{"formula": "KLiTe", "sg": "P4/nmm", "lab value": "volume 30.12 Å³/atom (diffraction)", "xc": "DFT-LDA", "volume [Å3/atom]": 27.6}